DFT results

r2SCAN meta-GGA predicts that Ba1 Mn2 O3 (Immm) has a largest atomic moment of 3.91 μB, a magnetisation of 0.00 T and a lead of parallel spins over the best other order of -129.9 meV per magnetic atom. In the lab, it shows an ordered moment of 4.7 μB (for Mn, roughly, at 3 K, by neutron diffraction, on a powder).
r2SCAN+rVV10 gives Br3 Co1 Tl1 (R-3c) a largest atomic moment of 2.50 μB, a magnetisation of 0.00 T and a lead of parallel spins over the best other order of -131 meV per magnetic atom.
r2SCAN meta-GGA gives Mn2Ga (P4/nmm) a largest atomic moment of 3.78 μB, a magnetisation of 0.00 T, a size of the spin polarisation at Fermi level of 0.0 % and a lead of parallel spins over the best other order of -5 meV per magnetic atom. In the lab, Mn2Ga (D0_22, I4/mmm) shows a saturation magnetisation of 0.59 T (298 K).
GGA-PBE gives Fe1 O6 Ru1 Sr2 (I4/m) a largest atomic moment of 3.58 μB, a magnetisation of 0.00 T and a lead of parallel spins over the best other order of -102 meV per magnetic atom.
r2SCAN+rVV10 gives ZrMnPO (P4/nmm) a largest atomic moment of 2.89 μB, a magnetisation of 0.00 T, a size of the spin polarisation at Fermi level of 0.0 % and a lead of parallel spins over the best other order of -34 meV per magnetic atom.
r2SCAN+rVV10 predicts that Br6 Ni2 Pd1 (C2/m) has a largest atomic moment of 1.54 μB, a magnetisation of 0.00 T and a lead of parallel spins over the best other order of -9 meV per magnetic atom.
GGA-PBE predicts that Ni2SiO4 (Fd-3m) has a largest atomic moment of 1.56 μB, a magnetisation of 0.00 T and a lead of parallel spins over the best other order of -12 meV per magnetic atom. Experimentally, Ni2SiO4 (Pnma) has an ordered moment of 2.08 μB (for Ni, 2 K, neutron powder diffraction).
r2SCAN meta-GGA gives Mn1 O1 Sn1 Y1 (P2<sub>1</sub>/m) a largest atomic moment of 3.95 μB, a magnetisation of 0.00 T, a size of the spin polarisation at Fermi level of 0.0 % and a lead of parallel spins over the best other order of -232 meV per magnetic atom.
r2SCAN meta-GGA gives Mn1 Ni3 (P6<sub>3</sub>/mmc) a largest atomic moment of 3.58 μB, a magnetisation of 1.47 T, a size of the spin polarisation at Fermi level of 55 % and a lead of parallel spins over the best other order of 71 meV per magnetic atom. Experiment gives Mn1 Ni3 (Cu3Au(L1_2) type, ordered, Pm-3m) a saturation magnetisation of 1.09 T (extrapolated to 0 K, highest reported value). Experiment gives Mn1 Ni3 (phase not stated) an ordered moment of 3.2 μB (for Mn, ordered alloy, approximate, neutron diffraction and magnetization).
r2SCAN+rVV10 gives Cs1 O2 V1 (I-42d) a largest atomic moment of 1.44 μB, a magnetisation of 0.32 T, a size of the spin polarisation at Fermi level of 100 % and a lead of parallel spins over the best other order of 10 meV per magnetic atom.
r2SCAN meta-GGA predicts that H6 Mn3 Ni1 (R-3m) has a largest atomic moment of 2.96 μB, a magnetisation of 1.72 T, a size of the spin polarisation at Fermi level of 44 % and a lead of parallel spins over the best other order of 27 meV per magnetic atom.
r2SCAN meta-GGA gives N1 Ni1 V1 (P3m1) a largest atomic moment of 0.79 μB, a magnetisation of 0.24 T, a size of the spin polarisation at Fermi level of 5 % and a lead of parallel spins over the best other order of 23 meV per magnetic atom.
GGA-PBEsol gives Cr1 Li1 Pb6 S2 (Cm) a largest atomic moment of 2.50 μB, a magnetisation of 0.00 T, a size of the spin polarisation at Fermi level of 0.0 % and a lead of parallel spins over the best other order of -8 meV per magnetic atom.
r2SCAN+U predicts that Fe1 Ni4 O5 (C2/m) has a largest atomic moment of 3.42 μB, a magnetisation of 0.00 T and a lead of parallel spins over the best other order of -96 meV per magnetic atom.
r2SCAN meta-GGA predicts that CoRh (Pm-3m) has a largest atomic moment of 2.32 μB, a magnetisation of 1.49 T, a size of the spin polarisation at Fermi level of 74 % and a lead of parallel spins over the best other order of 244 meV per magnetic atom.
r2SCAN+rVV10 predicts that Cu1 F6 Tl1 (R-3) has a largest atomic moment of 1.22 μB, a magnetisation of 0.00 T and a lead of parallel spins over the best other order of -4 meV per magnetic atom.
r2SCAN meta-GGA gives Rh1 Sr1 (Pnma) a largest atomic moment of 0.26 μB and a size of the spin polarisation at Fermi level of 20 %.
r2SCAN meta-GGA gives triiron tetraselenide (Fe<sub>3</sub>Se<sub>4</sub>) (C2/m) (remark: the magnetic order is undecided) a largest atomic moment of 3.29 μB, a magnetisation of 0.00 T, a size of the spin polarisation at Fermi level of 0.0 % and a lead of parallel spins over the best other order of -157 meV per magnetic atom. When it is measured, the ordered moment is 2.27 μB (monoclinic Cr3S4 type, powder, for Fe, 4.2 K, neutron diffraction) and the saturation magnetisation is 0.101 T (monoclinic, NiAs type with ordered vacancies, single crystal, 90 K, torque).
r2SCAN meta-GGA predicts that K2EuTa2O7 (I4/mmm) has a largest atomic moment of 6.71 μB, a magnetisation of 0.00 T, a size of the spin polarisation at Fermi level of 0.0 % and a lead of parallel spins over the best other order of -4 meV per magnetic atom.
r2SCAN meta-GGA gives Bi2 Ca1 La3 (Immm) a largest atomic moment of 0.16 μB, a magnetisation of 0.06 T, a size of the spin polarisation at Fermi level of 9 % and a lead of parallel spins over the best other order of 2 meV per magnetic atom.
r2SCAN+rVV10 gives Gd2 I3 N1 (C2/m) a largest atomic moment of 6.90 μB and a magnetisation of 0.00 T.
r2SCAN+rVV10 predicts that Ag1 F4 Ru1 (P2<sub>1</sub>/c) (remark: the magnetic order is undecided) has a largest atomic moment of 0.61 μB, a magnetisation of 0.15 T and a lead of parallel spins over the best other order of 0.0 meV per magnetic atom.
r2SCAN meta-GGA gives Cd1 Cr8 Ge3 S16 (P-4m2) a largest atomic moment of 2.87 μB, a magnetisation of 0.51 T, a size of the spin polarisation at Fermi level of 100 % and a lead of parallel spins over the best other order of 5 meV per magnetic atom.
r2SCAN+U predicts that Cl13 Mg1 Mn4 Na2 (C2/m) has a largest atomic moment of 4.42 μB, a magnetisation of 0.47 T and a lead of parallel spins over the best other order of 11 meV per magnetic atom.
GGA-PBE gives Fe4 La1 Y1 (F-43m) a largest atomic moment of 2.22 μB, a magnetisation of 0.89 T, a size of the spin polarisation at Fermi level of 64 % and a lead of parallel spins over the best other order of 90 meV per magnetic atom.
r2SCAN+U gives NiVF6 (R-3) a largest atomic moment of 1.75 μB, a magnetisation of 0.00 T and a lead of parallel spins over the best other order of -8.1 meV per magnetic atom.
r2SCAN meta-GGA predicts that C1 Co1 Mn3 (Pm-3m) has a largest atomic moment of 2.85 μB, a magnetisation of 2.19 T, a size of the spin polarisation at Fermi level of 30 % and a lead of parallel spins over the best other order of 13 meV per magnetic atom.
r2SCAN+U predicts that Li3V2O5 (P1) has a largest atomic moment of 1.45 μB, a magnetisation of 0.00 T and a lead of parallel spins over the best other order of -18 meV per magnetic atom.
r2SCAN meta-GGA predicts that As1 Co1 V1 (F-43m) has a largest atomic moment of 1.28 μB, a magnetisation of 0.28 T and a size of the spin polarisation at Fermi level of 100 %.
r2SCAN meta-GGA gives Cr2 O5 V1 (C2/c) a largest atomic moment of 2.25 μB, a magnetisation of 0.00 T and a lead of parallel spins over the best other order of -12 meV per magnetic atom.